Simulation summary

tetragonal MgRu$_2$Ge$_2$ in I4/mmm was studied in r2SCAN, where its mean atomic volume equals 17 Å³/atom.
ordered LaCsSe$_{0.5}$S$_{0.5}$Te in Pm was studied in HSE06, where its mean atomic volume equals 39 Å³/atom.
Within r2SCAN+rVV10, monoclinic Nb$_2$Sn$_2$Te$_3$S$_3$Se$_2$ in Cm is found to have a mean atomic volume of 27 Å³/atom.
Within r2SCAN+SOC, triclinic SrCa$_3$Rh in P$\bar{1}$ is found to have a mean atomic volume of 36 Å³/atom.
Within PET-OMat-S (machine-learned potential), monoclinic Co$_6$Ga$_4$Sn$_3$Ge in C2 is found to have a mean atomic volume of 15 Å³/atom.
Within PBEsol, monoclinic SnGeC$_8$ in Cm is found to have a mean atomic volume of 8 Å³/atom.
orthorhombic SnGePt$_2$O$_8$ in Immm was studied in r2SCAN+rVV10, where its mean atomic volume equals 11 Å³/atom.
Within r2SCAN, trigonal Ba$_2$Sr$_3$Nb$_4$O$_{15}$ in P3m1 is found to have a mean atomic volume of 14 Å³/atom.
Within PET-OMAD-S (machine-learned potential), trigonal InGaSb$_2$ in P3m1 is found to have a mean atomic volume of 32 Å³/atom.
NaAuC2 in P4/mmm was studied in HSEsol, where its mean atomic volume equals 18 Å³/atom.
Within BEEF-vdW, orthorhombic VMoSi$_2$Ge$_2$ in Aem2 is found to have a mean atomic volume of 14 Å³/atom.
monoclinic CaPtSi in P2$_1$/c was studied in PET-MAD-S 1.6 (machine-learned potential), where its mean atomic volume equals 20 Å³/atom.
tetragonal Mg$_2$CdHgSe$_4$ in I$\bar{4}$ was studied in r2SCAN, where its mean atomic volume equals 28 Å³/atom.
Within PBEsol, monoclinic Ga$_2$In$_8$As$_3$PSb$_6$ in Pm is found to have a mean atomic volume of 31 Å³/atom.
Within r2SCAN+D4, tetragonal In$_5$P$_2$As$_3$ in I$\bar{4}$m2 is found to have a mean atomic volume of 27 Å³/atom.
K$_{2}$MoRbSe$_{4}$ in I$\bar{4}$2m, no. 121 was studied in MACE-MPA-0 (machine-learned potential), where its mean atomic volume equals 34 Å³/atom.
Within PET-MAD-S 1.6 (machine-learned potential), hexagonal AgIn$_3$ in P$\bar{6}$m2 is found to have a mean atomic volume of 24 Å³/atom.
Within PET-OMat-S (machine-learned potential), Sc3PdNi2 in P4/mmm is found to have a mean atomic volume of 17 Å³/atom.
Within PBEsol, trigonal NaLi$_2$LaP$_2$ in P$\bar{3}$m1 is found to have a mean atomic volume of 19 Å³/atom.
Sc2Rh4Zn2B in I4/mmm was studied in MACE-MPA-0 (machine-learned potential), where its mean atomic volume equals 14 Å³/atom.
Within PBEsol, orthorhombic V$_7$Ru$_5$ in Cmmm is found to have a mean atomic volume of 13 Å³/atom.
monoclinic Ta$_4$Ti$_2$SnPb in C2 was studied in r2SCAN, where its mean atomic volume equals 19 Å³/atom.
orthorhombic Hf$_2$TiN in Immm was studied in r2SCAN, where its mean atomic volume equals 16 Å³/atom.
Within PET-MAD-S 1.6 (machine-learned potential), monoclinic NaTlS$_2$ in C2/m is found to have a mean atomic volume of 22 Å³/atom.
Within SCAN, orthorhombic YAgTiS$_4$ in Imma is found to have a mean atomic volume of 22 Å³/atom.
Within PET-OMAD-S (machine-learned potential), orthorhombic VMoGe$_4$ in Cmmm is found to have a mean atomic volume of 15 Å³/atom.
Within r2SCAN, hexagonal LaPtPdIn in P6$_3$mc is found to have a mean atomic volume of 22 Å³/atom.
USb2O6 in C2/m was studied in r2SCAN+D3(BJ), where its mean atomic volume equals 15 Å³/atom. Experimentally, it has a volume of 14.96 Å³/atom (diffraction).
Within PET-OMat-S+D3(BJ) (machine-learned potential), trigonal LaLuO$_3$ (lanthanum lutetium oxide) in P3m1 is found to have a mean atomic volume of 14 Å³/atom.
Within HISS, orthorhombic LaAuSi in Cmcm is found to have a mean atomic volume of 23 Å³/atom.
Within r2SCAN, Y5InAl4 in P4/mmm is found to have a mean atomic volume of 24 Å³/atom.
monoclinic Ba$_3$CaZn$_4$Sn$_4$ in C2/m was studied in PET-OMat-S (machine-learned potential), where its mean atomic volume equals 31 Å³/atom.